DFT results

With PBEsol, we obtain for Cu4 Mo1 [R-3m] a N(E) within ~0.2 eV of EF of 0.502 states/eV per atom.
With r2SCAN, we obtain for K4CdAs2 [R-3m] (at 2 GPa) a reciprocal of the direction-averaged inverse hole effective mass of 2.082 m_0.
Calculations on K2CrH5 [P4/mmm] with HISS (remark: not the ground state) yield a reciprocal of the direction-averaged inverse hole effective mass of 1.558 m_0, a Hill shear modulus of 15.17 GPa, a polycrystalline Young's modulus (Hill) of 36.99 GPa, an elastic stiffness coefficient c11 of 44.08 GPa, an elastic stiffness coefficient c12 of 3.71 GPa and an elastic stiffness coefficient c13 of 9.22 GPa.
Calculations on Ca2 La1 Nb1 O6 [I4/m] with PBEsol (remark: without LO-TO splitting) yield a highest Γ-point phonon frequency of 797 1/cm.
With PBEsol+DMFT, we obtain for I4 Mn1 Rb2 [I4/mmm] (under biaxial strain of -1.5% in the (001) plane) a max. long-lived d moment (PM state) of 4.853 μ_B and a largest instantaneous d-electron local moment of 4.868 μ_B.
Calculations on Ga3 P2 Sb1 [I-4m2] (under biaxial strain of +2.4% in the (001) plane) with r2SCAN yield a strain energy of 9.601 meV/atom and an average in-plane normal stress (+ tensile, − compressive) of 2.767 GPa.
With HSE06+D3(BJ), we obtain for S3 Se1 Sn1 V1 [Pm] a largest local magnetic moment (spin contribution) of 1.234 μ_B.
With r2SCAN, we obtain for Al4 As1 P1 Sb2 [Cm] a reciprocal of the direction-averaged inverse hole effective mass of 0.238 m_0 and a maximum phonon frequency at Γ (simulation cell) of 410.8 1/cm.
Calculations on Mg1 Ni1 [P4/mmm] with MS2 yield a N(E) within ~0.2 eV of EF of 0.342 states/eV per atom and a Fermi-surface average of vF of 6.151 10⁵ m/s.
With PBEsol, we obtain for Na1 O2 Rb1 [Imm2] an enthalpy of formation of -1.0 eV per atom.
With WC, we obtain for C4 Mo1 Si2 W1 [P3m1] (remark: doubtful: it includes the strain energy of another functional's geometry) an enthalpy of formation of 0.2 eV per atom.
With PET-MAD-S 1.6 (machine-learned potential), we obtain for Cd2 Mg1 O5 Zn2 [R3m] a minimum optical phonon frequency ω_min at the Γ point (imaginary modes negative) of 35.17 1/cm, a Tr(κL)/3 at 300 K of 14.17 W/m-K, a phonon thermal conductivity κph in the plane normal to c at 300 K of 18.17 W/m-K and a direction-averaged lattice contribution to the thermal conductivity at 300 K with every element isotopically pure of 15.03 W/m-K.
With HSE06, we obtain for BaPtZn [P63/mmc] (remark: without LO-TO splitting) a highest Γ-point phonon frequency of 164 1/cm.
With r²SCAN+D3(BJ), we obtain for Ir (ε_[111] = -2.25%, uniaxial) a N(E) within ~0.2 eV of EF of 0.861 states/eV per atom, a Fermi-surface average of vF of 8.278 10⁵ m/s, an isotropically averaged Drude plasma energy of 10.99 eV, an ωp (basal plane) of 10.99 eV, an intraband plasma energy for polarisation parallel to the c axis of 10.98 eV and a ρ0λ averaged over transport directions of 3.694 10⁻¹⁶ Ω m². In the lab, Ir (Fm-3m) shows a product of resistivity and mean free path of 3.8 10⁻¹⁶ Ω m² (film, 295 K, by Fuchs' model, Fuchs-Sondheimer fit of resistivity against thickness).
Calculations on Al2 Cd2 Te6 Zn1 [P1] with r2SCAN yield a volume per atom of 33 Å^3/atom.
Calculations on Bi1 S1 Sb1 Se1 Te1 [Cm] (under biaxial strain of +1% in the (100) plane) with LDA (remark: doubtful: the k-points may have missed a band edge, or a crossing of bands) yield a calculated band gap of 0.3 eV.
Calculations on Al2 As1 B1 P2 [I-4m2] (under biaxial strain of -0.8% in the (001) plane) with LDA yield a calculated band gap of 0.5 eV.
With BLYP, we obtain for Ca1 Li2 O1 Se1 [P4/mmm] an enthalpy of formation of -2.0 eV per atom.
With HSE12s+SOC, we obtain for Al4 Sr1 Y1 [F-43m] (under biaxial strain of -1% in the (110) plane) a N(E) within ~0.2 eV of EF of 0.475 states/eV per atom, a strain energy of 2.184 meV/atom and an average in-plane normal stress (+ tensile, − compressive) of -1.604 GPa.
Calculations on In3 Ti4 [P6/mmm] with HSE06 yield a volume per atom of 19 Å^3/atom.
Calculations on B1 CdS with PBEsol yield a maximum phonon frequency at Γ (simulation cell) of 253.4 1/cm.
Calculations on ScZnGa5 [P4/mmm] with HISS yield a volume per atom of 18 Å^3/atom.
Calculations on Nb1 Rh5 [Cmmm] (under biaxial strain of -1.2% in the (001) plane) with r²SCAN+SOC yield a volume per atom of 14 Å^3/atom.
Calculations on NbRuMo4 [Cmm2] with PBEsol yield a N(E) within ~0.2 eV of EF of 0.998 states/eV per atom, an isotropically averaged Drude plasma energy of 5.772 eV and a ρ0λ averaged over transport directions of 7.476 10⁻¹⁶ Ω m².
With LDA, we obtain for K1 S2 Sb1 [P-3m1] an elastic stiffness coefficient c13 of 28.81 GPa, an elastic stiffness coefficient c33 of 81.88 GPa, an elastic stiffness coefficient c44 of 26.45 GPa, a Poisson's ratio νH in the Hill approximation of 0.276, a polycrystalline longitudinal sound velocity of 4.658 km s⁻¹ and a transverse sound velocity vt of the polycrystalline aggregate of 2.592 km s⁻¹.
With MACE-MPA-0 (machine-learned potential), we obtain for YZrIn [I4mm] a minimum optical phonon frequency ω_min at the Γ point (imaginary modes negative) of 93.34 1/cm.
With r2SCAN, we obtain for Pb5 S1 Se3 Te1 [I4mm] (ε_[001] = -2.25%, uniaxial) a volume per atom of 30 Å^3/atom.
Calculations on NaAlSnTeSe3 [P1] with PBEsol yield an enthalpy of formation of -0.6 eV per atom.
With HSE06+D3, we obtain for S2 Te1 [R-3m] (under biaxial strain of -2% in the (0001) plane) a lattice parameter a of 3.695 Å, a c lattice constant of 18.68 Å, a crystal density of 4.323 g/cc, a mean nearest-neighbor separation of 2.637 Å, a smallest first-neighbour distance of sulfur of 2.637 Å and a longest center-to-vertex distance in the S coordination polyhedron of 2.637 Å.
Calculations on F5 K1 Zr1 [Immm] with SG4 yield a Debye temperature (elastic) of 262.3 K.
With r2SCAN, we obtain for Cu3ScIn2O6 [C2/m] an enthalpy of formation of -1.8 eV per atom.
With r2SCAN, we obtain for rhombohedral BaBiO3 [R-3] (under biaxial strain of +2.25% in the (11-20) plane) a c lattice constant of 15.30 Å, a crystal density of 7.756 g/cc and a mean nearest-neighbor separation of 2.277 Å. Experiment gives unstrained BaBiO3 (R-3) a = 6.173, c = 15.015 Å (diffraction). Experiment gives unstrained BaBiO3 (orthorhombic) a density of 7.88 g/cm³.